Calculated properties

La5Ga4 (space group No. 12), constrained to the La5Si4 lattice by DFT-HSE06 → density of states within about 0.2 eV of the Fermi level 0.611 states/eV per atom
ordered Ni3Si0.5Ge0.5 (space group No. 123), P4/mmm atomic arrangement with 67% mixed pairs by PET-OMAD-S (machine-learned potential) → energy relative to the Fm-3m order -3.261 meV/atom
Zr (space group No. 225) by DFT-r2SCAN → volume 23.3 Å³/atom; vs measured: Zr (Im-3m): volume 23.72 Å³/atom (diffraction)
wolframite-type ScTaO4, +2.4% strain applied along the [010] axis by SCAN → calculated band gap 4.56 eV
C4H6N4O3Se2 (space group P-1), -2.4% biaxial strain in the (100) plane, other dimensions held by r2SCAN+D3(BJ) → mean electron effective mass 2.89 m_e
V6NO (space group R-3), on the lattice of Ti6NO by DFT-r2SCAN → mean distance to the nearest neighbour 2.019 Å, mean distance from the V site to its 2 nearest neighbours 2.044 Å
CdCo2AsP (space group No. 107) by DFT-HSE06 → density of states within about 0.2 eV of the Fermi level 0.232 states/eV per atom, spin polarisation near the Fermi level 29.47 %, largest spin moment on one atom 0.943 μB
ordered PbMgS0.5Se1.5 (space group No. 99), (110)-plane biaxial strain: +3%, cell clamped out of plane by DFT-r2SCAN → mean electron effective mass 0.40 m_e
CuAgBiF8 (space group No. 8), -2.25% strain applied along the [100] axis by DFT-r2SCAN → lattice constant a 9.074 Å, lattice constant b 7.167 Å, lattice constant c 4.957 Å, density 5.576 g/cm³, mean distance to the nearest neighbour 1.955 Å, shortest distance from F to its first shell of neighbours 1.847 Å
β-HgS (space group No. 216) by Stillinger-Weber (force field) → volume 25.1 Å³/atom; vs measured: volume 25.05 Å³/atom (diffraction)
MnRu2As (space group No. 123), ferromagnetic alignment by DFT (LDA) → net magnetic moment 0.90 μB/atom
Pd8Cd (space group No. 139) by MACE-MPA-0 (machine-learned potential) → bulk modulus 136 GPa